Simulation summary

* ordered Al₀.₇₅Ga₀.₂₅N in Pm3̄m, neutral interstitial H atom, 32-atom supercell: GGA-PBEsol max. displacement of host atoms 0.239 Å
* SbInSeTe₂ in R3m, freestanding sheet, 1L nanosheet: LDA (remark: doubtful) electron affinity χ 4.51 eV
* ThNi2P2 in P4/nmm, (100) surface, 10.2 Å film: r²SCAN work function Φ 3.99 eV
* ordered Hf₀.₅Zr₀.₅O₂ in P2₁, (100) surface, 10.1-Å-thick slab: GGA-PBEsol surface energy per unit area 1.70 J m-2
* FeMoSi2 in P21: MACE-MPA-0 (machine-learned potential) G_VRH 89.35 GPa, Young's modulus (Voigt–Reuss–Hill average) 228.4 GPa
* Ba₂HfTaO₆ (barium hafnium tantalum oxide) in P4/mmm, Cl-on-O substitution (next to 1 Hf and 1 Ta), 1-in-18 replacement: GGA-PBE density of states N(E) averaged over approximately E_F ± 0.4 eV 0.204 states/eV per atom
* B₃PAsSb in P3m1, (112̄0) surface, 6.8-Å-thick slab: r²SCAN (remark: doubtful: it includes the strain energy of another functional's geometry) surface energy per unit area 1.28 J m-2
* tin disulfide in I4₁/amd, Br-on-S substitution, 1-in-16 replacement: rSCAN calculated largest energy gap near the Fermi level 1.324 eV, calculated HOMO-LUMO gap 0.000 eV; vs experimental value: undoped SnS2 (2H polytype, hexagonal layered, P-3m1): band gap = 2.48 eV (single crystal, 0 K, FTIR optical absorption)
* open-framework silicon (Si24) in Cmcm, neutral monovacancy (site 2 of 3), 36-atom supercell: rSCAN max. atomic spin moment m_s 0.197 μB
* AgBiAsI in R3m, neutral antisite Bi on the I sublattice, 28-atom simulation cell, with respect to the elemental phases: PW91 (remark: doubtful: it includes the strain energy of another functional's geometry) formation energy 1.85 eV
* Hf₂Zr₄TiNbO₁₆ in Imm2: GGA-PBEsol volume per atom 12.2 Å3/atom
* zincblende mercury selenide, (110) surface, 4.3-Å-thick slab: GGA-PBEsol ionization potential (IP) 5.33 eV; vs experimental value: HgSe (F-43m): ionisation energy = 5.8 eV (photoelectric threshold)
* Al₆As₅P in P31m: GGA-PBE orientationally averaged effective hole mass (harmonic average) 0.298 m0, G_VRH 39.49 GPa, Young's modulus (Voigt–Reuss–Hill average) 99.69 GPa, highest phonon frequency at q = 0 for the cell used in the calculation 397.0 cm⁻¹, excess enthalpy over a mechanical mixture of P63mc AlP and P63mc AlAs 2.317 meV/atom
* Ge₆Si in C2/m: GGA-PBE shortest distance between non-H atoms 2.428 Å
* WMoS2Se2 in P3m1, Bi substituting for S (next to 3 W), under +1.5% of biaxial strain in the (0001) plane, 1 in 8: r²SCAN calculated largest energy gap near the Fermi level 0.461 eV, calculated HOMO-LUMO gap 0.000 eV; vs experimental value: WMoS2Se2 (alloy, P63/mmc): optical gap = 1.74 eV (nanostructure, UV-Vis absorbance)
* LuAl₃O₆ (lutetium aluminum oxide) in R3: PBE0@PBE calculated largest energy gap near the Fermi level 7.757 eV, calculated HOMO-LUMO gap 7.757 eV
* antimony trisulfide in Pnma: r2SCAN+D3(BJ) calculated direct band gap 1.345 eV; vs experimental value: smallest direct gap = 1.72 eV (single crystal, optical absorption)
* CsRbPdBrCl₅ in Imm2: GGA-PBEsol excess enthalpy over a mechanical mixture of F4̄3m CsRbPdCl₆ and F4̄3m CsRbPdBr₆ 1.987 meV/atom
* Nb2MoCN2 in P-6m2, (11-20) surface, 8.9 Å film: GGA-PBE mean nearest-neighbour distance 2.126 Å, film thickness (nucleus to nucleus) 7.327 Å, shortest interatomic distance 1.999 Å
* Ti₂CO in R3̄m, (101̄0) surface, 4.3-Å-thick slab: GGA-PBEsol work function Φ 4.15 eV
* InTe in Fm-3m, Cl substituting for Te, 1 in 16: RPBE density of states N(E) averaged over approximately E_F ± 0.4 eV 0.464 states/eV per atom
* Pt₃TeSSe₄ in Cm: r2SCAN+rVV10 density of states N(E) averaged over approximately E_F ± 0.4 eV 0.205 states/eV per atom
* MnFeCoNi in Pmm2, (110) surface, 4.0 Å film: MEAM (force field) surface energy per unit area 1.87 J m-2
* MgGeN2 in P3m1, In substituting for Ge, 1 in 9: LDA (remark: doubtful: the moment doesn't fit the electron count, so bands are partly filled on this k-mesh) total spin magnetic moment of the cell 0.864 μB, max. atomic spin moment m_s 0.225 μB
* ordered Ta₀.₅Nb₀.₅Te₄ in P422: r²SCAN (remark: doubtful: the cell and its end members may not have kept one structure) excess enthalpy over a mechanical mixture of P4/mcc NbTe₄ and P4/mcc TaTe₄ -0.864 meV/atom
* orthorhombic vanadium pentoxide in Pmmn, freestanding sheet, 2-layer: r2SCAN+rVV10 calculated E_g 2.27 eV; vs experimental value: bulk V2O5 (Pmmn): optical gap = 2.31 eV (powder, diffuse reflectance)
* Y₂TaSbO₈ in P2: HSE06@PBE calculated E_g 5.11 eV
* ordered Zn₀.₇₅Cd₀.₂₅O in P4̄3m: r²SCAN electron effective mass 0.13 m0
* In₄Al₂As₃Sb₃ in P1, neutral As vacancy (site 2 of 3), 24-atom supercell: PBEsol+D3(BJ) (remark: doubtful) total spin magnetic moment of the cell 0.001 μB, max. atomic spin moment m_s 0.000 μB
* ZnSnO3 in C2/m, (100) surface, 18.9 Å film: HSE06@PBE electron affinity χ 5.32 eV
* In2PAs in P213, (001) surface, 3.7 Å film: HSE ionization potential (IP) 5.84 eV
* MnZn₄Se₅ (manganese zinc selenide) in Cm: r²SCAN max. atomic spin moment m_s 4.323 μB